compound, space group, theory, result, expt.
Ga6N, Immm, HSE06, net moment 0.00 μB/atom, -
Nb2V4O9, "P-3c1, #165", r2SCAN+U, shear modulus 85 GPa; Young's modulus 221 GPa, -
NaW3O8, "Pmma, #51", r²SCAN, width of the clear window above the lowest plasmon 1.20 eV; width of the hyperbolic range of photon energy 0.00 eV; chroma C* 36; lightness L* 80; redness a* -7; yellowness b* 35, -
Zn3Al5SiSb3Te4, Pm, r2SCAN+rVV10, bulk modulus 55 GPa, -
SnGe3O8, "Immm, #71", r²SCAN, shear modulus 125 GPa; Young's modulus 319 GPa, -
Al6TeO12, "R-3, #148", r²SCAN, shear modulus 167 GPa; Young's modulus 409 GPa, -
Ag3PTe4, "Pmn21, #31", HSE06, theoretical band gap 0.64 eV, -
ZnIn2Ga2O7, P63mc, r²SCAN, density 6.53 g/cm³; energy above competing phases 28 meV/atom; cohesive energy 4.57 eV/atom, -
Pr5OsTl2, "Pbam, #55", r²SCAN, bulk modulus 52 GPa, -
KNa2PO4, "Pna21, #33", PBEsol, volume 14.0 Å³/atom, -
kesterite Cu2ZnGeS4, I-4, HSE06, theoretical band gap 1.91 eV, "band gap = 2.25 eV (single crystal, spectroscopic ellipsometry at room temperature)"
Ruddlesden-Popper strontium orthotitanate, "I4/mmm, #139", HSE06, theoretical band gap 3.57 eV, "band gap = 3.33 eV (Ruddlesden-Popper n=1 layered perovskite, tetragonal, powder, UV-Vis diffuse reflectance)"